DFT results

Within WC, lanthanum chromium oxide (LaCrO3) (space group Pm-3m, no. 221) (remark: not the ground state; doubtful: it includes the strain energy of another functional's geometry) is found to have a formation energy per atom of -2.78 eV/atom. In the lab, LaCrO3 (Pnma) shows a formation enthalpy of -1536 kJ/mol (298.15 K, from solid-state cell emf measured at 875-1175 K).